We ran DFT-r2SCAN on monoclinic BiO2 [C2/c] ((100) plane strained biaxially by +1.5%) and found that its cell volume per atom is 14.6 Å3/atom. In experiments on unstrained BiO2 (C2/c), the volume is 13.98 Å³/atom (diffraction).
We ran MACE-MPA-0 (machine-learned potential) on trigonal AgCo4Ni3 [P3m1] ((0001) plane strained biaxially by -2.25%) and found that its cell volume per atom is 11.5 Å3/atom.
When SrAg2S2 [I41/amd] is calculated with DFT-r2SCAN, the cell volume per atom is 23.9 Å3/atom.
We ran PET-OMat-S (machine-learned potential) on orthorhombic Al2InNi5 [Cmmm] and found that its cell volume per atom is 12.6 Å3/atom.
When La2Ir5PtCd [Cm] (at 10 GPa) is calculated with BEEF-vdW, the cell volume per atom is 18.8 Å3/atom.
When trigonal AlIY [P-3m1] is calculated with r²SCAN+D3(BJ), the cell volume per atom is 29.8 Å3/atom.
When orthorhombic CdO3Zn2 [Cmc21] is calculated with DFT-r2SCAN, the cell volume per atom is 13.1 Å3/atom.
We ran r²SCAN+D3(BJ) on monoclinic C10H6B2F4N4 [C2/m] (pressure: 6 GPa) and found that its cell volume per atom is 8.4 Å3/atom. In experiments on C10H6B2F4N4 (C2/m) at ambient pressure, the volume is 10.73 Å³/atom (150 K, diffraction).